Calculated properties

crystal; symmetry; case; functional; volume [Å³ per atom]; measured
Mo₃Pd₂; I4/mmm, no. 139; -; DFT-PBEsol; 14.8; -
Hf4CN; Cmmm; -; MACE-MPA-0 (machine-learned potential); 16.0; -
TaMoSi3C5; R3m; -; SevenNet-l3i5 (machine-learned potential); 11.7; -
RhGe₂; Fm-3m, no. 225; -; vdW-DF3-opt2; 17.0; -
Hf₅Pt₃; P4/mmm, no. 123; -; DFT-PBEsol; 18.6; -
SrAg₂S₂; I4₁/amd, no. 141; uniaxially strained by -0.75% along [100]; DFT-PBEsol; 22.8; -
antifluorite Mg₂Si; -; -; DFT-PBEsol; 21.1; volume = 21.34 Å³/atom (diffraction)
ScP; P-6m2, no. 187; -; DFT-PBEsol; 18.9; ScP (Fm-3m): volume = 18.74 Å³/atom (diffraction)